Calculated properties

orthorhombic BaSnZr2O6 [Pmm2] by PBEsol → lattice constant a 4.158 Å, lattice constant b 8.320 Å, lattice constant c 4.212 Å, density 6.090 g/cm³, mean distance to the nearest neighbour 2.156 Å, mean distance from Zr to its 6 nearest neighbours 2.104 Å
orthorhombic ordered Cd0.2Hg0.8Te [F222], Ag atom occupying a Hg lattice site (site 1 of 2), substituted fraction x = 1/12 by r2SCAN → calculated gap between filled and empty levels 0.000 eV
hexagonal Mn3Sn(0001) [P6_3/mmc], 4.2 Å thick film by PBEsol → density of states within about 0.2 eV of the Fermi level 1.385 states/eV per atom, spin polarisation near the Fermi level 13.38 %, largest spin moment on one atom 2.685 μB
wurtzite indium phosphide(10-10) [P6_3mc], 7.1 Å thick film by PBE → electron affinity 3.84 eV [measured: InP (cubic, F-43m): electron affinity 4.38 eV]
W3MoS6Se2 [Cm], sheet, 1 layer by LDA → calculated band gap 1.73 eV
TaSnS4, atomically thin sheet by r2SCAN → lattice constant a 3.546 Å, lattice constant b 6.481 Å, mean distance to the nearest neighbour 2.490 Å, height between the outermost atoms 2.849 Å, mean distance from S to its 3 nearest neighbours 2.541 Å
monoclinic CdHgZn2S4 [Cm] by PBEsol → energy of formation -0.60 eV per atom
hcp rhodium(0001), 19.5 Å thick film by PBEsol → mean distance to the nearest neighbour 2.659 Å, distance between the film's outermost nuclei 17.31 Å, shortest distance between two atoms 2.646 Å
Janus SnSSe [P3m1], atomically thin sheet, layer count 4 by LDA → calculated band gap 0.66 eV [measured: SnSSe (alloy, P-3m1): band gap 1.59 eV (nanostructure, diffuse reflectance)]
orthorhombic Ba2InBi [Amm2] by PBE → transverse speed of sound in a polycrystal 1.507 km/s, elastic Debye temperature 143.5 K
Cu3Ni [Pm-3m], (111) surface, 6.1 Å film by PBE (remark: doubtful) → density of states within about 0.2 eV of the Fermi level 0.483 states/eV per atom
rhombohedral cadmium tin arsenide [R-3m] by LDA → density of states within about 0.2 eV of the Fermi level 0.573 states/eV per atom, mean Fermi velocity 7.545 10⁵ m/s
monoclinic sodium nickel oxide(100), 10.0 Å thick film by r2SCAN → calculated band gap 0.25 eV
Ni3Sn-type Mg0.75Cd0.25(0001), 7.6 Å thick film by PBEsol (remark: doubtful) → density of states at the Fermi level 0.354 states/eV per atom
ScGa3In2N6 [Pm] by LDA (remark: doubtful: it includes the strain energy of another functional's geometry) → energy of mixing from Sc2InN3 and Ga2InN3 in the P21/m structure -22.65 meV/atom
trigonal Mg3Zn3Te5Se [P31m] by AM05 → mean electron mass 0.13 electron masses